Simulation summary

B2 CoGa (space group Pm-3m), +0.8% uniaxial strain along [111] / DFT (r2SCAN) / calculated band gap: 0.00 eV
TiCoK2O4 (space group Pmm2, orthorhombic) / DFT (PBE) (remark: doubtful) / density of states within about 0.2 eV of the Fermi level: 0.213 states/eV per atom / spin polarisation near the Fermi level: -9.00 % / largest spin moment on one atom: 0.279 μB
ordered K0.25Na0.75NiF3 (space group Pm, monoclinic) / DFT (r2SCAN) / largest spin moment on one atom: 1.730 μB
hexagonal CdSe / Stillinger-Weber (force field) (remark: without LO-TO splitting) / highest zone-center phonon frequency: 260 cm-1
ordered In0.2Ga0.4Al0.4Sb (space group R3m, rhombohedral), biaxial ε∥ = -2%, (0001) plane / PET-MAD-S 1.6 (machine-learned potential) / energy relative to the unstrained cell: 8.094 meV/atom / mean in-plane stress, positive in tension: -2.181 GPa
ordered Cd0.75Hg0.25Se0.5Te0.5 (space group Pmm2, orthorhombic) / DFT-LDA (remark: without LO-TO splitting) / highest zone-center phonon frequency: 186 cm-1
AlTaO4 (space group Cmmm) / WC / volume: 10.4 Å³/atom; vs lab value: AlTaO4 (C2/m): volume 11.73 Å³/atom (diffraction)
Pb2GeSiO8 (space group P-4m2) / LAK (remark: doubtful) / hole mass (harmonic mean over directions): 4.211 m_e
La2LuScO6 (space group P-6m2) / SevenNet-l3i5 (machine-learned potential) / elastic constant C44: 68.43 GPa / Poisson's ratio (Hill average): 0.309 / longitudinal speed of sound in a polycrystal: 5.727 km/s / transverse speed of sound in a polycrystal: 3.009 km/s / elastic Debye temperature: 399.7 K
CoAg3 (space group Pmm2), -3% uniaxial strain along [100] / PET-OMat-S (machine-learned potential) / volume: 16.1 Å³/atom
GeSi3C4 (space group Pmm2), at 4 GPa / r²SCAN+rVV10 / density of states within about 0.2 eV of the Fermi level: 0.177 states/eV per atom
beta-quartz SiO2 / DFT (PBEsol) / lattice constant a: 5.086 Å / lattice constant c: 5.566 Å / density: 2.400 g/cm³ / mean distance to the nearest neighbour: 1.617 Å; vs lab value: a = 5.01, c = 5.47 Å (β-quartz, high-temperature phase), density 2.53 g/cm³ (β-quartz, high-temperature phase)
PdCo2RuSi8 (space group P4/mmm, tetragonal) / SevenNet-l3i5 (machine-learned potential) (remark: doubtful: it relaxed to a cell whose proportions differ from the given one's by over 8%; without LO-TO splitting) / highest zone-center phonon frequency: 425 cm-1
SnZnN2 (space group P-4m2, tetragonal) / DFT (PBE) / volume: 13.9 Å³/atom
LiNbO3-type SnMnO3 / DFT (PBEsol) (remark: not the ground state) / volume: 11.8 Å³/atom; vs lab value: SnMnO3 (R-3): volume 12.02 Å³/atom (diffraction)
ordered AlTe0.25Se0.5S0.25 (space group P3, trigonal), biaxial ε∥ = +1%, (0001) plane / PBE+D3(BJ) / calculated smallest direct gap: 1.185 eV